Simulation summary

Ta3NbMo2C6 (P3m1) / TPSS / formation energy: -0.42 eV per atom
Mg₄HgSeTe₄ (Imm2, #44) / LDA (remark: doubtful: it includes the strain energy of another functional's geometry) / formation energy: -0.73 eV per atom
Au₂Al₂S₃Se (C2, #5) / PBEsol+SOC (remark: doubtful: it includes the strain energy of another functional's geometry) / formation energy: -0.56 eV per atom
VSn (P6/mmm, #191) / RPA@r²SCAN / formation energy: -0.15 eV per atom
BeZnSe₂ (Pna2₁, #33) / OFR2 (remark: doubtful: it includes the strain energy of another functional's geometry) / formation energy: -0.80 eV per atom
Ti3Mo3Si4 (Amm2) / GAM (remark: doubtful: it includes the strain energy of another functional's geometry) / formation energy: -0.93 eV per atom
RbKSe5 (Cm) / r2SCAN / formation energy: -0.69 eV per atom
Ca2La4Pd3Pt3 (I4/mmm) / r²SCAN+SOC (remark: doubtful: it includes the strain energy of another functional's geometry) / formation energy: -0.91 eV per atom
B2 CoZr (Pm-3m) / RPA@PBEsol (remark: not the ground state; doubtful: it includes the strain energy of another functional's geometry) / formation energy: -0.25 eV per atom [experiment: formation enthalpy -71.6 kJ/mol (298 K, direct synthesis calorimetry)]
NbNi₂Al (P6₃/mmc, #194) / SCAN (remark: doubtful: it includes the strain energy of another functional's geometry) / formation energy: -0.55 eV per atom
VTaNb (I4mm, #107) / AM05 / formation energy: 0.04 eV per atom
AlGeP (R3m, #160) / revTPSS (remark: doubtful: it includes the strain energy of another functional's geometry) / formation energy: -0.33 eV per atom
AuAg₃ (P6̄m2, #187) / LDA / formation energy: -0.01 eV per atom
Ti₃Ga₅ (Pmmm, #47) / TM / formation energy: -0.56 eV per atom
MgHgZn₂S₄ (R3m, #160) / HSE06 / formation energy: -0.92 eV per atom
PdAuO2 (P63/mmc) / SevenNet-l3i5 (machine-learned potential) / formation energy: 0.03 eV per atom
SrCaZn2Cl8 (I-4) / PET-MAD-S 1.6 (machine-learned potential) / formation energy: -2.10 eV per atom
LaIrSb (P6₃/mmc, #194) / optB88-vdW / formation energy: -0.85 eV per atom
ScZr2Zn (I-4m2) / PET-OMAD-S (machine-learned potential) / formation energy: -0.11 eV per atom
SrCF (C2/m, #12) / SOGGA11 / formation energy: -1.78 eV per atom
FrK₂F₃ (P3̄m1, #164) / PBEsol / formation energy: -2.63 eV per atom
Ta5Mo3 (Cmmm) / HSE06 / formation energy: -0.11 eV per atom
NaAgIn₂Se₃Te (P1, #1) / SevenNet-l3i5 (machine-learned potential) / formation energy: -0.57 eV per atom
Hf₃ZrC₄ (Pm3̄m, #221) / LAK / formation energy: -1.05 eV per atom
Y₄GaN₅ (Immm, #71) / r2SCAN / formation energy: -1.51 eV per atom
Sb₄Se₄BrCl₃ (P3m1, #156) / r²SCAN+D3(BJ) / formation energy: -0.59 eV per atom
Mo₈Si₃Ge (P422, #89) / HSE06 / formation energy: -0.20 eV per atom
PbBi2SnO6 (R3) / r2SCAN / formation energy: -1.35 eV per atom
TaPd4 (I4/m) / HSE06 / formation energy: -0.52 eV per atom
InGaAl₂SbAs₃ (Cm, #8) / PBEsol / formation energy: -0.10 eV per atom
SrV₂O₆ (C2/m, #12) / r²SCAN+D3(BJ)-ATM / formation energy: -2.80 eV per atom
Pd₃Cu₂AuIn₆ (R3̄, #148) / r2SCAN / formation energy: -0.29 eV per atom